Compound	Space group	System	Method	Remark	Result	experiment
K₄LiCuAsSb	Cm	-	DFT-r2SCAN	-	heat of formation -0.53 eV/atom	-
Cd2AlIn3Se8	R-3m	-	DFT-PBEsol	-	computed band gap Eg 0.38 eV	-
TiW3C2N2	P3m1	on the lattice of CrW3C2N2	PBEsol+DMFT	-	largest paramagnetic-state d-shell local moment at long times 0.179 μB; highest instantaneous on-site magnetic moment of the d electrons 1.521 μB; quasiparticle mass renormalisation 1.118	-
B₂Al₃N₃P₂	R3m	-	DFT-r2SCAN	-	optical reflectivity at a wavelength of 589 nm 13.23 %; refractive index at 589 nm 2.095; k at 589 nm 0.280; refractive index at 193 nm 2.706; k at 193 nm 1.853	-
Cs₂LiCrH₆	P-3m1	spins alternating (10-11) planes	DFT-PBEsol	-	maximum local spin moment 2.859 μB; total energy with respect to the ferromagnetically initialized calculation -0.62 meV per Cr atom	-
SnTa2TiO8	P2/m	at 7.5 GPa	SevenNet-l3i5 (machine-learned potential)	-	volume 11.7 Å³/atom	-
SiGe₄	R-3m	at 3 GPa	DFT-r2SCAN	-	volume 21.4 Å³/atom	-
BaSrZrTaO₆	I-4m2	-	r²SCAN+D3(BJ)-ATM	-	volume 13.9 Å³/atom	-
In₄GaAlSb₆	Cm	-	DFT-r2SCAN	-	⟨d⟩ from the Sb site to its 4 NNs 2.783 angstrom	-
Ir3Sn4	R-3m	-	DFT-PBEsol	-	density of states N(E) averaged over approximately EF ± 0.2 eV 0.415 states/eV per atom	-
PbGaBO₄	Pnma	-	DFT-PBEsol	-	volume 12.2 Å³/atom	volume = 12.14 Å³/atom (299 K, diffraction)
ScNbN₂	P3m1	-	PET-OMAD-S (machine-learned potential)	-	heat of formation -1.65 eV/atom	-
V2CrIr2CuGa2	P-4m2	-	DFT-PBEsol	-	volume 13.1 Å³/atom	-
CuAu-ordered InGaP2	P-4m2	+2.4% biaxial strain in the (001) plane	DFT-PBEsol	-	lowest zone-center optical phonon frequency (negative if imaginary) 81.11 cm-1	-
In₄Al₃NAs₆	R3m	+1.5% biaxial strain in the (0001) plane	GAM	-	energy relative to the unstrained structure 3.956 meV atom⁻¹; mean in-plane normal stress in the tension-positive convention 1.663 GPa	-
Ga₇P₄Sb₃	R3m	-	MACE-MPA-0 (machine-learned potential)	-	heat of formation -0.25 eV/atom	-
Rh₃ReAs₄	Pm	-	MS-B86bl	-	computed band gap Eg 0.00 eV	-
AgCu₂Cl₄	P-42m	at 2 GPa	GFN1-xTB (tight binding)	-	computed band gap Eg 0.00 eV	-
NaLuTe₂	R-3m	-	WC	-	computed minimum direct band gap 2.304 eV	-
tetragonal bismuth oxide bromide	-	-	HSE06+D3	-	computed band gap Eg 3.19 eV	band gap = 2.75 eV (indirect)
Mg₄Ce₂PtCu	Amm2	+1.12% shear strain between [100] and [010]	mBEEF	-	computed band gap Eg 0.00 eV	-
La₃CuZrS₇	P6₃	-	DFT-HSE06	-	electron effective mass 0.68 m0	-
TiMnCo₆	P4/mmm	+1.5% biaxial strain in the (001) plane, other dimensions held	DFT-r2SCAN	doubtful	computed band gap Eg 0.00 eV	-
YRh₂Zn₃	P6/mmm	-	DFT-HSE06	-	volume 16.7 Å³/atom	-
Ti₃NbC₂N₂	R-3m	at 6 GPa	DFT-r2SCAN	-	density of states N(E) averaged over approximately EF ± 0.2 eV 0.356 states/eV per atom	-
Ti5Pb3	P63/mcm	-	SevenNet-0 (machine-learned potential)	-	lowest zone-center optical phonon frequency (negative if imaginary) 41.82 cm-1	-
Li₂BaCrO₄	I-42m	-	DFT-PBEsol	-	heat of formation -2.22 eV/atom	-
CoPd4In5	P4/mmm	-	PBEsol+SOC	-	density of states N(E) averaged over approximately EF ± 0.2 eV 0.404 states/eV per atom; maximum local spin moment 0.648 μB; largest magnitude of the atomic orbital moment μL 0.052 μB	-
In₃B₂As₅	Imm2	-	PET-OMAD-S (machine-learned potential)	-	heat of formation 0.07 eV/atom	-
CrAgTe4	P2/m	-	DFT-PBEsol	-	magnetic moment per atom 0.00 μ_B/atom	-
Pt₃S₃Se₂Te	P3m1	-	DFT (LDA)	-	density of states N(E) averaged over approximately EF ± 0.2 eV 0.591 states/eV per atom	-
chalcopyrite cadmium silicon phosphide	-	-1.5% biaxial strain in the (001) plane	DFT-r2SCAN	-	electron effective mass 0.33 m0	-